Calculated properties

| Compound | Symmetry | Case | Theory | Remark | Result | experiment |
|---|---|---|---|---|---|---|
| ordered Ge$_{0.5}$Sn$_{0.25}$Si$_{0.25}$O$_2$ | Pmmm | under uniaxial strain of -1% in the [001] direction | GGA-PBEsol | - | hole effective mass m$_h$* harmonically averaged over directions 1.397 m_e; E$_{strain}$ 1.489 meV/atom; uniaxial stress (+ tensile, − compressive) -4.560 GPa | - |
| ordered Mo$_{0.5}$W$_{0.5}$N$_2$ | P-6m2 | +3% isotropic strain within the (11-20) plane | GGA-PBEsol | - | volume 10 Å^3/atom | - |
| AlTaNi$_2$ | P4/mmm | - | PBEsol+DMFT | - | largest persistent d-electron local moment in the paramagnet 0.067 μ_B; highest instantaneous on-site magnetic moment of the d electrons 1.003 μ_B; mass enhancement factor 1.172 | - |
| C20H18 | C2 | at 3 GPa | r²SCAN+D3(BJ) | - | cell parameter a 11.35 angstrom; lattice constant b 3.881 angstrom; lattice parameter c 13.64 angstrom; D$_{calc}$ 1.517 g cm⁻³; mean nearest-neighbor separation 1.114 angstrom; d$_{min}$(C–first shell) 1.080 angstrom | C20H18 (C2): a = 12.057, b = 4.742, c = 13.08 Å (single crystal, 130 K, single-crystal X-ray diffraction, on the paper's own axes) |
| Hf3Zr2Co2 | C2/m | - | BEEF-vdW | - | N(E) within ~0.2 eV of E$_F$ 1.122 states/eV per atom | - |
| CdSn$_3$S$_3$Se | R3m | - | SCAN0 | - | calculated minimum direct band gap 0.943 eV | - |
| Sr$_2$Sc$_2$O$_5$ | P4/mmm | - | rigid-ion Morse (force field) | - | volume 15 Å^3/atom | - |
| CrPd2O6 | C2/m | spins alternating (001) planes | r²SCAN+rVV10 | - | calculated E$_{gap}$ 0.0 eV | - |
| Rh2Co3 | Fmmm | at 2.5 GPa | r²SCAN | - | calculated E$_{gap}$ 0.0 eV | - |
| Ti3Cu | Pm-3m | +0.5% biaxial strain in the (110) plane | SevenNet-0 (machine-learned potential) | - | E$_{strain}$ 0.303 meV/atom; mean in-plane normal stress in the tension-positive convention 0.621 GPa | - |
| C$_2$N$_2$Se | Cmce | - | HSE06+D3(BJ) | without LO-TO splitting | highest phonon wavenumber at q = 0 (without LO–TO splitting) 2318 cm⁻¹ | - |
| TaVGe | Imma | -2.4% uniaxial strain along [100], other dimensions held | r²SCAN | - | mean nearest-neighbor separation 2.594 angstrom; d$_{min}$(Ge–first shell) 2.495 angstrom; largest Ge–ligand distance in the first coordination shell 2.938 angstrom | - |
| Sr2Pt4SnGeSi2 | P-4m2 | at 4 GPa | TASK | - | N(E) within ~0.2 eV of E$_F$ 0.347 states/eV per atom | - |
| UIrGa5 | P4/mmm | +1% uniaxial strain along [100] | r²SCAN | - | minimum optical phonon frequency ω$_{min}$ at the Γ point (imaginary modes negative) 98.60 cm⁻¹ | - |
| RhNiPt$_2$Al$_4$ | Imm2 | uniaxial ε_[010] = -2.4%, ε$_⊥$ = 0 | HSE | - | N(E) within ~0.4 eV of E$_F$ 0.315 states/eV per atom | - |
| KPtAu$_3$C$_6$N$_6$ | P312 | - | BEEF-vdW | doubtful: a missing or small moment may come from starting with too little spin, or none | calculated E$_{gap}$ 0.0 eV | - |